DFT results

- gallium vanadate (GaVO4) [F-43m, cubic]: PBEsol+U (remark: doubtful) directionally averaged hole effective mass (harmonic mean) 2.721 mₑ
- indium tantalate (InTaO4) [C2/m, monoclinic]: r²SCAN (remark: without LO-TO splitting) highest phonon wavenumber at q = 0 (without LO–TO splitting) 911 cm⁻¹; vs experiment: InTaO4 (P2/c): highest zone-centre phonon 829 cm⁻¹ (powder, Raman scattering)
- Sb2S2Se [R-3m, rhombohedral], under 1.5 GPa: CHGNet 0.3.0+D3(BJ) (machine-learned potential) (remark: doubtful: it relaxed to a cell whose proportions differ from the given one's by over 8%) lowest Γ-point phonon frequency excluding acoustic modes (imaginary reported as negative) 44.25 cm⁻¹
- Ti3Pd2Zn [P4mm, tetragonal]: PBEsol net magnetization 0.08 μB per atom